Simulation summary

[DD-RSH-CAM] BaHN (Cmcm): theoretical electronic band gap = 3.19 eV
[HSE06] B2 La2 Ni1 Pd1 Rh4 (I4/mmm, #139), under uniaxial strain of -1.5% in the [001] direction: theoretical electronic band gap = 0.00 eV
[PBEsol] Ag1 Ba1 Rb1 Se4 V1 (I4̄, #82): volume per atom = 28.8 Å^3/atom
[OFR2] Pb3Ge2S3Se2 (R3m), on the lattice of Pb3Sn2S3Se2 (remark: doubtful: the cells may differ in a second way, such as a distortion that only some of them made, so their differences needn't come from the stated change): theoretical direct band gap = 0.666 eV
[PBE0] 1T-HfSe₂, under uniaxial strain of -2.4% in the [112̄0] direction: theoretical direct band gap = 2.711 eV; vs experimental value: unstrained HfSe2 (1T, P-3m1): smallest direct gap 2.02 eV (reflectivity)
[PBEsol] Al2 As1 In3 N4 (R3m, #160), biaxial ε∥ = -1%, (101̄0) plane: volume per atom = 15.4 Å^3/atom
[TM] F6 Li2 Ti1 (P3̄1m, #162): heat of formation = -3.33 eV per atom
[HISS] Al2 La1 Si1 Zn1 (Fmm2, #42): density of states N(E) averaged over approximately EF ± 0.4 eV = 0.374 states/eV per atom
[HSE12s] Mo3 N4 W1 (P3̄m1, #164): theoretical electronic band gap = 0.00 eV
[HSE06] Mo1 O12 W3 (Pm, #6), (001) plane strained biaxially by +1.6%, remaining dimensions unchanged: strain energy = 8.043 meV/atom, mean in-plane stress σ∥ (positive = tensile) = 5.553 GPa
[r2SCAN] Co1 Si1 (C2/m, #12): vL (polycrystal) = 7.558 km/s, transverse sound velocity vt of the polycrystalline aggregate = 4.099 km/s, Debye temperature derived from elastic moduli = 620.5 K; vs experimental value: Co1 Si1 (P213): Debye temperature 625 K (single crystal, from elastic constants, from measured low-temperature elastic constants)
[optB88-vdW] S2 Sn1 (R3̄m, #166), under uniaxial strain of +1.5% in the [11̄00] direction: strain energy = 1.649 meV/atom, σ_uniaxial (tensile > 0) = 1.508 GPa